Calculated properties

In4AlN3As2 (space group No. 8), uniaxially strained by -2% along [010] by r2SCAN => DOS near EF (about ±0.2 eV) 0.080 states/eV per atom, elastic strain energy 2.627 meV per atom, tension-positive uniaxial stress -2.229 GPa
PuIn3 (space group No. 221) by LDA (remark: not the ground state) => mean atomic volume 23.1 Å^3/atom
Ti2Pt3 (space group No. 63), uniaxially strained by +1.6% along [001] by PBEsol => DOS near EF (about ±0.2 eV) 0.637 states/eV per atom, elastic strain energy 2.863 meV per atom, tension-positive uniaxial stress 4.014 GPa
RbLiCuAs (space group No. 11), +3% biaxial strain in (001), no Poisson relaxation by TASK (remark: doubtful) => orientationally averaged effective hole mass (harmonic average) 0.385 m0
Na2Se (space group No. 224), same cell size and shape as Ag2Se by AM05 => conduction-band effective mass 0.26 m0
C16H10HgN4O2 (space group No. 2) by r2SCAN+D3(BJ) => a 4.577 angstrom, cell length b 7.325 angstrom, c-axis lattice parameter 10.73 angstrom, volumetric mass density 2.418 g/cm3, nearest-neighbor distance averaged over all atoms 1.197 angstrom, minimum distance from C to its nearest neighbors 1.082 angstrom [expt.: a = 4.555, b = 7.537, c = 10.635 Å (single crystal, 85 K, single-crystal X-ray diffraction, on the paper's own axes)]
Ti3Se5Te (space group No. 146) by rev-vdW-DF2 => mean atomic volume 22.4 Å^3/atom
Zr2S3Se, sheet by HSE06 => conduction band minimum below the vacuum level 5.08 eV
Ni6In2SnSb (space group No. 25) by r2SCAN => a 4.154 angstrom, cell length b 5.147 angstrom, c-axis lattice parameter 7.209 angstrom, volumetric mass density 8.858 g/cm3, nearest-neighbor distance averaged over all atoms 2.479 angstrom
MgBi4O8 (space group P-1) by TM => conduction-band effective mass 0.67 m0
B2 AuY by r2SCAN => DOS near EF (about ±0.2 eV) 0.525 states/eV per atom, mean carrier speed at the Fermi energy 6.914 10⁵ m/s
W3ReO12 (space group I4mm) by EV93 => DOS near EF (about ±0.4 eV) 0.161 states/eV per atom
Ag2CdGeSe2Te2 (space group No. 1) by r2SCAN (remark: doubtful: it includes the strain energy of another functional's geometry) => ΔEf -0.19 eV/atom
Pt3Ni4Cu (space group I4/mmm), at 15 GPa by HSE06 (remark: doubtful) => magnetization M 0.52 μB per atom
C8H7ClO2Ru (space group No. 2) by r2SCAN+rVV10 (remark: doubtful) => conduction-band effective mass 3.10 m0
Cs2ScI5 (space group No. 123), uniaxially strained by +0.75% along [001] by optB86b-vdW => theoretical energy gap 1.91 eV